GaAl2PAs2 (space group Imm2) by PET-OMAD-S (machine-learned potential) -> atomic volume 22 A^3/atom
K₂Na₂PbO₄ (space group C2/m, No. 12) by HSE06 hybrid DFT -> atomic volume 17 A^3/atom
Ta₂CuAl₃ (space group R3̄m, No. 166) by MACE-MPA-0 (machine-learned potential) -> atomic volume 15 A^3/atom
Sr₂CdB₂O₆ (space group C2/m, No. 12) by HISS -> atomic volume 12 A^3/atom
CdHg₂Te₃ (space group P3m1, No. 156) by Stillinger-Weber (force field) -> atomic volume 34 A^3/atom
BaSi₂ (space group P4₃32, No. 212) by SevenNet-l3i5 (machine-learned potential) -> atomic volume 26 A^3/atom [observed: BaSi2 (P-3m1): volume 25.20 Å³/atom (diffraction)]
NaSr2O6I (space group Fm-3m) by DFT (PBEsol) -> atomic volume 13 A^3/atom
MgBi₂O₆ (space group C2/m, No. 12) by SevenNet-l3i5 (machine-learned potential) -> atomic volume 14 A^3/atom
Na₂NiO₂ (space group R3̄m, No. 166) by r2SCAN meta-GGA -> atomic volume 14 A^3/atom [observed: Na2NiO2 (Cmc21): volume 11.84 Å³/atom (diffraction)]
Sr₃PbO₄ (space group Pm3̄m, No. 221) by SevenNet-0 (machine-learned potential) -> atomic volume 18 A^3/atom
Ga₂AlBSb₄ (space group P3m1, No. 156), under biaxial strain of +2% in the (0001) plane by BLYP -> atomic volume 30 A^3/atom
PdNiP (space group P6̄2m, No. 189) by HSEsol -> atomic volume 12 A^3/atom
NiRh2Zn3 (space group P4/mmm) by BEEF-vdW -> atomic volume 14 A^3/atom
Rh3PtAl4 (space group Pmmm) by PET-OMat-S (machine-learned potential) -> atomic volume 14 A^3/atom
SiO2 (space group C2221), +3% uniaxial strain along [001] by DFT (PBEsol) -> atomic volume 16 A^3/atom [observed: unstrained SiO2 (C2221): volume 15.08 Å³/atom (diffraction)]
Sn₃Ge₂S₁₀ (space group P3̄m1, No. 164), under biaxial strain of -1.6% in the (0001) plane by DFT-LDA -> atomic volume 20 A^3/atom
In₅AlN₆ (space group P3m1, No. 156) by PET-OMAD-S (machine-learned potential) -> atomic volume 15 A^3/atom
r-BN, under biaxial strain of -1.5% in the (0001) plane by rev-vdW-DF2 -> atomic volume 9 A^3/atom [observed: unstrained BN (F-43m): volume 5.91 Å³/atom (diffraction)]
Mg2Cd2BeTe5 (space group R3m) by r2SCAN meta-GGA -> atomic volume 32 A^3/atom
Ag4Sn2S2TeSe3 (space group P1) by DFT (PBEsol) -> atomic volume 26 A^3/atom
YAl3O6 (space group R3), +1.5% uniaxial strain along [0001] by HISS -> atomic volume 10 A^3/atom
Hf₂OS (space group P6₃/mmc, No. 194) by revTPSS -> atomic volume 14 A^3/atom
Ti2Ru3RhAl2 (space group I-4m2) by DFT (PBEsol) -> atomic volume 14 A^3/atom
MgCd₃SeTe₃ (space group Pmm2, No. 25) by r2SCAN meta-GGA -> atomic volume 33 A^3/atom
RbHS (space group P21/m) by PET-MAD-S 1.6 (machine-learned potential) -> atomic volume 26 A^3/atom
NaAuC2 (space group P4/mmm) by DFT (PBEsol) -> atomic volume 18 A^3/atom
BaZrN₂ (space group I4̄2d, No. 122) by r2SCAN meta-GGA -> atomic volume 19 A^3/atom
ZrCoZn (space group Cmcm, No. 63), +1.6% strain applied along the [001] axis by DFT-LDA -> atomic volume 15 A^3/atom
Mg3CdO4 (space group Pmmm), +1.5% uniaxial strain along [100] by r2SCAN+D3(BJ) -> atomic volume 10 A^3/atom
AuGaO₂ (space group P6₃/mmc, No. 194) by optB88-vdW -> atomic volume 12 A^3/atom
AlBN2 (space group Pmc21), at 4 GPa by r2SCAN meta-GGA -> atomic volume 8 A^3/atom
PtNi7 (space group Fm-3m) by PET-OMat-S (machine-learned potential) -> atomic volume 11 A^3/atom